Calculated properties

Experiment gives InN (P63mc) a nanoindentation hardness of 8.8 GPa (295 K, nanoindentation on the basal faces). With LDA, we obtain for cubic indium nitride (InN) in F4̄3m an arithmetic mean of the Voigt and Reuss shear moduli of 55.35 GPa, a Hill-averaged Young's modulus of 147.2 GPa, a ν (Hill average) of 0.330, an empirically predicted hardness HV of 8.358 GPa, a polycrystalline longitudinal elastic wave velocity vl of 5.582 km s⁻¹ and a transverse wave speed cT in a polycrystalline solid of 2.813 km s⁻¹.